DFT results

Compound & Symmetry & Method & Result & measured \\
\hline
RbGaS2 & #15 & r2SCAN+rVV10 & theoretical band gap 3.59 eV & - \\
ordered Na0.5Li0.5BeN & #2 & r2SCAN+rVV10 & volume 9.6 Å³ per atom & - \\
Ta2O5 & #47 & HSE & theoretical least direct gap 2.36 eV & Ta2O5 (Amm2): band gap = 4.0 eV (powder, diffuse reflectance) \\
LiMgVO4 & #63 & r2SCAN+rVV10 & bulk modulus 108 GPa & - \\